Calculated properties

According to GGA-PBE, a (11-20)-oriented surface of hexagonal Sr2Ag2AsPb [P-6m2] (4.7 Å thick film) has a specific surface energy of 0.59 J/m2.

According to DFT-LDA, the Bi_Se defect (site 2 of 3) in trigonal ordered NbWS2.5Se1.5 [P3m1] (sublattice concentration 1/9) has a DOS near EF (about ±0.4 eV) of 0.371 states/eV per atom.

According to r²SCAN+D3(BJ), a sheet of HfPtSe3Te [Pm] (1 layer) has an average nearest-neighbour interatomic distance of 2.571 Å, a separation of the outermost nuclei along the surface normal of 3.396 Å, a unit-cell parameter a of 3.759 Å and a lattice parameter b of 6.253 Å.

According to PBE+D3(BJ), hexagonal ZrCl3 [P63/mcm] has a unit-cell parameter a of 6.338 Å and a cell parameter along the c axis of 6.008 Å. Experiment gives it a = 6.384, c = 6.134 Å (powder, Guinier X-ray diffraction).